gallium(III) arsenide (GaAs) (P42/mnm); HSE06 hybrid DFT; avg. NN distance r_NN 2.446 Å; a-axis length 6.942 Å; cell parameter along the c axis 4.021 Å; average distance d_avg from Ga to the 4 nearest atoms 2.466 Å
Sr3CaZn2 (P4mm); DFT (PBEsol); B_0 21 GPa
MgCoGa2, slab cut parallel to the (010) plane, about 7 Å thick (on the ordered crystal's own axes); TM; work function Φ 4.41 eV
CoCu (R-3m), (11-20) face, 3.7 Å film; r2SCAN meta-GGA; avg. NN distance r_NN 2.355 Å; distance between the top and bottom atomic planes of the slab 2.442 Å; shortest nearest-neighbor distance 2.199 Å
LaNiCuGa (R3m), (11-20) surface, 6.3 Å film; r2SCAN+rVV10; surface energy per unit area 1.45 J/m²
Sr4MgZnAs4 (Cm); HSE06 hybrid DFT; volume 28.1 Å³/atom
CdTe (Pnma), (010) surface, 9.5 Å film; HSE06 hybrid DFT; computed minimum direct band gap 2.303 eV; vs experiment: bulk CdTe (F-43m): band gap 1.5 eV (bulk)
KIrS2 (R-3m); r2SCAN meta-GGA; volume 20.0 Å³/atom
Sc2IrCrO8 (Cmmm); HSE06 hybrid DFT; maximum local spin moment 1.347 μ_B
HfSSe (P1), Sb substituting for Se (site 1 of 5), 1 in 10; DFT-LDA (remark: doubtful: it includes the strain energy of another functional's geometry); ΔE_sub 2.40 eV
RbLiO (Pnma), (010) face, 8.7 Å film; DFT-LDA; electron affinity χ 1.57 eV
rhombohedral barium bismuth oxide, barium-site sodium (NaBa), 1 in 6; r2SCAN meta-GGA; ΔE_sub 3.85 eV
Fe5CoNi2 (P1), close pair; EAM (force field); pair interaction energy E_int (negative values indicate attraction) -0.006 eV
Sc2C3N6 (R-3c), scandium-site lead (PbSc), 1 in 8; r2SCAN+rVV10; computed maximum bandgap in the neighbourhood of the Fermi energy 2.355 eV; computed E_gap (HOMO-LUMO) 0.180 eV
Pb3Sn2STe4 (R3m), (11-20) face, 8.9 Å film; r2SCAN meta-GGA; electron affinity χ 3.65 eV
BiSbSe2Te (R3m), atomically thin sheet, 2 layers; HSE06@PBE; computed minimum direct band gap 1.125 eV; vs experiment: bulk BiSbSe2Te (tetradymite solid solution, R-3m): band gap 0.3 eV (77 K, scanning tunneling spectroscopy)